First-principles data

MACE-MPA-0 (machine-learned potential) gives CaSiN2 [P4/nmm] a volume per atom of 11.8 Å^3/atom. Experiment gives CaSiN2 (Pbca) a volume of 12.11 Å³/atom (150 K, diffraction). DFT (PBEsol) gives Y3Au2Pd3 [P-62m] a formation energy from the elements of -0.87 eV per atom. DFT (PBEsol) gives Ni5Ag2Sn [I4/mmm] a lowest zone-center optical phonon frequency (negative if imaginary) of 106.0 cm^-1. MACE-MPA-0 (machine-learned potential) gives In2O6BrCl [R3m] (remark: without LO-TO splitting) a top zone-centre optical mode of 883 cm^-1. r2SCAN meta-GGA gives BaCaPt [P4/nmm] an elastic stiffness constant C44 of 9.07 GPa, a νH of 0.354, an aggregate compressional wave velocity VP of 2.818 km/s, a transverse elastic wave velocity in the polycrystal of 1.339 km/s and a Debye temperature (elastic) of 142.2 K. BEEF-vdW predicts that CsCl-type TiRu has a DOS within ~0.2 eV of EF of 0.279 states/eV per atom, an average Fermi velocity of 6.479 10⁵ m/s, a VRH shear modulus G of 108.4 GPa, a Hill-averaged Young's modulus of 277.5 GPa, an elastic stiffness constant C11 of 408.6 GPa and an elastic stiffness constant C12 of 111.6 GPa. PBEsol+D3(BJ) gives Bi4Sb3Se [Pm] (remark: doubtful: it includes the strain energy of another functional's geometry) a formation energy from the elements of -0.04 eV per atom. HSE06+D3(BJ) gives C18H10F3NO6S4 [P-1] (pressure: 2 GPa) (remark: doubtful: the cell isn't fully relaxed) a lowest zone-center optical phonon frequency (negative if imaginary) of 22.96 cm^-1. DFT (PBEsol) gives YbNbO4 [I41/amd] an elastic stiffness constant C13 of 91.73 GPa, an elastic stiffness constant C33 of 281.1 GPa, an elastic stiffness constant C44 of 20.64 GPa, a νH of 0.378, an aggregate compressional wave velocity VP of 5.490 km/s and a transverse elastic wave velocity in the polycrystal of 2.435 km/s. HSE06 hybrid DFT predicts that Ca3ZnO4 [Amm2] (remark: doubtful: two programs disagree under PBEsol) has a formation energy from the elements of -2.49 eV per atom. GFN1-xTB (tight binding) predicts that W2MoSe6 [P-6m2] (at 1 GPa) has a mh* (harmonic average over directions) of 0.693 m0. r2SCAN meta-GGA gives Pb2La2ZnW2O12 [R-3] a volume per atom of 13.1 Å^3/atom. DFT (PBEsol) predicts that FeRuPt4Ni4 [P4mm] (biaxially strained by -0.75% in the (110) plane) has a net spin moment of 0.61 μB/atom. SevenNet-l3i5 (machine-learned potential) predicts that LiBiOSe [P4/nmm] has a lowest zone-center optical phonon frequency (negative if imaginary) of 29.13 cm^-1. DFT (PBEsol) gives Ta2Ti2WRu3 [P4mm] a volume per atom of 15.2 Å^3/atom. r2SCAN meta-GGA predicts that MgZnHg4S2Se4 [Cm] has a mh* (harmonic average over directions) of 0.155 m0. DFT (PBEsol) gives Mn2Co2Ni5 [C2/m] a ρ of 8.991 g/cm³, an average nearest-neighbour interatomic distance of 2.435 angstrom, a lattice parameter along the a axis of 10.63 angstrom, a b-axis lattice constant of 3.408 angstrom, a c-axis length of 5.600 angstrom and an angle between the a and c axes of the conventional cell of 108.3 deg. PBEsol+DMFT gives PbFeC2O6 [R-3m] a max. long-lived d moment (PM state) of 3.832 μB and a largest instantaneous d-shell magnetic moment of 3.856 μB. HSE06 hybrid DFT predicts that MgSiO3 post-perovskite [Cmcm] has a maximum first-shell bond length around oxygen of 1.800 angstrom. r2SCAN meta-GGA gives Ag7Sn2 [P-3m1] a DOS within ~0.2 eV of EF of 0.223 states/eV per atom. DFT-LDA gives Co3Ge [Pm-3m] a DOS within ~0.2 eV of EF of 1.561 states/eV per atom, an average Fermi velocity of 1.755 10⁵ m/s, a spin polarization near EF of -33.83 % and a largest local magnetic moment (spin contribution) of 0.355 μB. r2SCAN meta-GGA gives Hf6Zn4InPb [I4/mmm] a volume per atom of 19.2 Å^3/atom. r2SCAN+SOC gives Ca2IrO4 [I4/mmm] a DOS within ~0.2 eV of EF of 0.351 states/eV per atom. DFT (PBEsol) gives low-cristobalite AlPO4 [C2221] a formation energy from the elements of -2.73 eV per atom. When AlPO4 (phase not stated) is measured, the formation enthalpy is -1733.8 kJ/mol (single crystal, 298 K). MACE-MPA-0 (machine-learned potential) predicts that Pb3Nb2ZrO9 [P-3m1] has a lowest zone-center optical phonon frequency (negative if imaginary) of -76.38 cm^-1. r2SCAN meta-GGA predicts that B2 IrAl [Pm-3m] (at 16 GPa) has a DOS within ~0.2 eV of EF of 0.207 states/eV per atom and an average Fermi velocity of 5.189 10⁵ m/s. DFT-LDA predicts that C18H12AuS12 [P-1] has a DOS within ~0.4 eV of EF of 0.120 states/eV per atom. MACE-MPA-0 (machine-learned potential) gives VMnFeSn [F-43m] (remark: without LO-TO splitting) a top zone-centre optical mode of 237 cm^-1. optB86b-vdW gives La4RhAg3 [Pmm2] a DOS within ~0.2 eV of EF of 0.933 states/eV per atom. DFT (PBEsol) gives rhombohedral LaCrO3 (biaxially strained by +1.5% in the (10-10) plane) a c-axis length of 13.32 angstrom, a ρ of 6.934 g/cm³, an average nearest-neighbour interatomic distance of 2.045 angstrom, a shortest La–X distance (X in the first shell) of 2.406 angstrom, a maximum first-shell bond length around lanthanum of 2.844 angstrom and a relative change in the (10-10) interplanar spacing of -2.275 %. Experimentally, unstrained LaCrO3 (R-3c) has a = 5.53, c = 13.354 Å (diffraction). Experimentally, unstrained LaCrO3 (perovskite, Pnma) has a density of 6.74 g/cm³. SevenNet-0 (machine-learned potential) predicts that Mg2In3 [R-3m] (-3% biaxial strain in the (11-20) plane) has a volume per atom of 24.6 Å^3/atom. r2SCAN meta-GGA predicts that AlGaSb2O8 [Cm] has a formation energy from the elements of -1.99 eV per atom.